Computed values

## rock-salt InAs, at 1 gigapascals
MS1 results
density of states within about 0.2 eV of the Fermi level: 0.544 states/eV per atom
mean Fermi velocity: 8.736 10⁵ m/s

## V7Sn in I4/mmm, no. 139
rev-vdW-DF2 results
density of states within about 0.2 eV of the Fermi level: 1.308 states/eV per atom

## famatinite (Cu3SbS4), [110] axis strained uniaxially by +1.6%
PBEsol results
density of states within about 0.2 eV of the Fermi level: 0.263 states/eV per atom
energy relative to the unstrained cell: 1.094 meV/atom
uniaxial stress, positive in tension: 1.179 GPa

## CoCuAl in I4mm, +1.5% uniaxial strain along [100], other dimensions held
LDA results
density of states within about 0.2 eV of the Fermi level: 0.496 states/eV per atom
mean Fermi velocity: 3.819 10⁵ m/s

## Si4CGe3 in P3m1, no. 156
LDA results
density of states within about 0.2 eV of the Fermi level: 0.117 states/eV per atom

## HfNiSi3 in Cmmm, no. 65
r2SCAN results
density of states within about 0.2 eV of the Fermi level: 0.176 states/eV per atom

## Pt5Cu in Cmmm, no. 65
PBEsol results
density of states within about 0.2 eV of the Fermi level: 1.030 states/eV per atom

## Sn2NbPbO6 in P4mm, no. 99, at the lattice parameters of Sn2TiPbO6
PBEsol results
density of states within about 0.2 eV of the Fermi level: 0.220 states/eV per atom

## Ti2CoNiSi2 in R3m, no. 160, under biaxial strain of +1% in the (0001) plane
r²SCAN+rVV10 results
remark: doubtful: the average over energy may be far from the value at the Fermi level itself, and can even change the other way
density of states within about 0.2 eV of the Fermi level: 0.618 states/eV per atom

## In2Se in P63/mmc
SCAN results
density of states within about 0.2 eV of the Fermi level: 0.304 states/eV per atom

## LaFeIrSi2 in I-4m2
MS-PBEl results
density of states within about 0.2 eV of the Fermi level: 0.492 states/eV per atom

## VMnCoPt in Pmmm
PBEsol results
remark: doubtful
density of states within about 0.2 eV of the Fermi level: 0.707 states/eV per atom
mean Fermi velocity: 3.696 10⁵ m/s
spin polarisation near the Fermi level: -5.89 %
largest spin moment on one atom: 2.002 μB
magnetocrystalline anisotropy (positive for an easy axis): -0.187 meV/atom
magnetocrystalline anisotropy per volume (positive for an easy axis): -2.470 MJ/m³

## TiSb3P in Pm, no. 6, [010] axis strained uniaxially by +3%
HSE06 results
density of states within about 0.2 eV of the Fermi level: 0.498 states/eV per atom
energy relative to the unstrained cell: 4.163 meV/atom
uniaxial stress, positive in tension: 0.210 GPa

## Ag2Al in Pmmn, no. 59, under biaxial strain of -1% in the (001) plane
MS0 results
density of states within about 0.2 eV of the Fermi level: 0.307 states/eV per atom

## ZrAl2 in P6_222, no. 180
PBEsol results
density of states within about 0.2 eV of the Fermi level: 1.214 states/eV per atom

## Fe5Ga2Al in I4/mmm, spins ferromagnetic
PBEsol results
density of states within about 0.2 eV of the Fermi level: 1.151 states/eV per atom
spin polarisation near the Fermi level: -49.60 %
largest spin moment on one atom: 2.404 μB

## GeSeTe, two-dimensional structure, biaxial strain ε∥ = -1%
HSE06 results
density of states within about 0.2 eV of the Fermi level: 0.321 states/eV per atom
energy relative to the unstrained cell: 3.429 meV/atom
mean in-plane stress, positive in tension: -1.052 N/m

## FeTi2Si2 in Immm, no. 71, applied [001]–[010] shear of +3%
PBEsol results
density of states within about 0.2 eV of the Fermi level: 0.722 states/eV per atom
energy relative to the unstrained cell: 5.141 meV/atom
shear stress: 4.048 GPa

## L12 Ni3Fe in Pm-3m, +1.5% biaxial strain in the (111) plane
PBEsol results
density of states within about 0.2 eV of the Fermi level: 0.738 states/eV per atom
mean Fermi velocity: 3.184 10⁵ m/s
spin polarisation near the Fermi level: -59.46 %
largest spin moment on one atom: 2.855 μB
energy relative to the unstrained cell: 6.758 meV/atom
mean in-plane stress, positive in tension: 6.503 GPa
observed: unstrained Ni3Fe (Pm-3m): ordered moment = 2.97 μB (for Fe, neutron diffraction)

## FeMnO3 in P2_1/m, no. 11
PBEsol results
density of states within about 0.2 eV of the Fermi level: 0.367 states/eV per atom
spin polarisation near the Fermi level: -98.43 %
largest spin moment on one atom: 3.574 μB

## Cs3O4F in I4/mmm, at 4 GPa
PBEsol results
density of states within about 0.2 eV of the Fermi level: 1.125 states/eV per atom

## CaScCu2Ge2 in P-3m1
r2SCAN results
density of states within about 0.2 eV of the Fermi level: 0.402 states/eV per atom

## FePt3Ni2 in Cmmm, no. 65
AM05 results
density of states within about 0.2 eV of the Fermi level: 0.979 states/eV per atom
spin polarisation near the Fermi level: -47.42 %
largest spin moment on one atom: 3.088 μB

## MnRh2In in P4/mmm, no. 123, +2% biaxial strain parallel to (001), zero out-of-plane strain
LAK results
density of states within about 0.2 eV of the Fermi level: 0.258 states/eV per atom
mean Fermi velocity: 6.821 10⁵ m/s
spin polarisation near the Fermi level: 3.45 %
largest spin moment on one atom: 4.041 μB

## La2Sc4Sb2S in Cm, no. 8
PBEsol results
density of states within about 0.2 eV of the Fermi level: 1.002 states/eV per atom

## In4AgAl3 in P4/mmm, no. 123
AM05 results
density of states within about 0.2 eV of the Fermi level: 0.389 states/eV per atom

## infinite-layer CaCuO2, applied [001]–[100] shear of +3.6%
PBEsol results
density of states within about 0.2 eV of the Fermi level: 0.178 states/eV per atom
mean Fermi velocity: 6.615 10⁵ m/s
energy relative to the unstrained cell: 1.856 meV/atom
shear stress: 1.436 GPa

## Ag7Pb3 in C2/m, at 7.5 GPa
r2SCAN results
density of states within about 0.2 eV of the Fermi level: 0.283 states/eV per atom

## HfZrSnTe6 in P3m1, no. 156, under biaxial strain of -0.8% in the (11-20) plane
rev-vdW-DF2 results
density of states within about 0.2 eV of the Fermi level: 0.353 states/eV per atom
energy relative to the unstrained cell: 0.739 meV/atom
mean in-plane stress, positive in tension: -0.472 GPa

## Mg5Zr4 in I4/mmm, no. 139, under biaxial strain of +1% in the (110) plane
PBEsol results
density of states within about 0.2 eV of the Fermi level: 0.737 states/eV per atom
energy relative to the unstrained cell: 1.151 meV/atom
mean in-plane stress, positive in tension: 0.837 GPa

## FeSe4 in C2/m, no. 12, at the lattice parameters of RuSe4
r2SCAN results
remark: doubtful: the average over energy may be far from the value at the Fermi level itself, and can even change the other way
density of states within about 0.2 eV of the Fermi level: 0.230 states/eV per atom

## MnCu4Al5 in P4/mmm, on the lattice of MnCu4Zn5
PBEsol results
density of states within about 0.2 eV of the Fermi level: 0.413 states/eV per atom
largest spin moment on one atom: 2.144 μB
orbital moment of the most magnetic element: 0.020 μB